Formula & Space group & Functional & Average volume per atom [Å3/atom] & expt. \\
\hline
Ta2VC2 & R-3m & r²SCAN & 11.9 & - \\
Sr5Bi2O2 & P4/mmm & r2SCAN+rVV10 & 28.5 & - \\
NbV2O6 & P1 & r²SCAN & 11.4 & - \\
indium sulphide (In2S3) & R-3c & HSE & 22.1 & volume 21.83 Å³/atom (diffraction) \\
lithium tetramolybdate (Li2Mo4O13) & P-1 & r2SCAN+U & 13.2 & Li2Mo4O13 (P21): volume 13.11 Å³/atom (153 K, diffraction) \\
UIn3 & Pm-3m & r²SCAN & 24.8 & volume 24.35 Å³/atom (diffraction) \\
GdZnAlGe2 & P3m1 & r²SCAN & 20.7 & - \\
O′3-Na3Ni2SbO6 & - & r2SCAN+U & 10.8 & - \\
DyAg2Al2 & P4/nmm & r²SCAN & 19.7 & - \\
rock-salt tin monotelluride & Fm-3m & r²SCAN & 32.3 & volume 31.55 Å³/atom (diffraction) \\
Mn2(PO4)3 & R-3 & r2SCAN+U & 11.9 & - \\
Ti5B6 & Cmmm & r²SCAN & 10.0 & - \\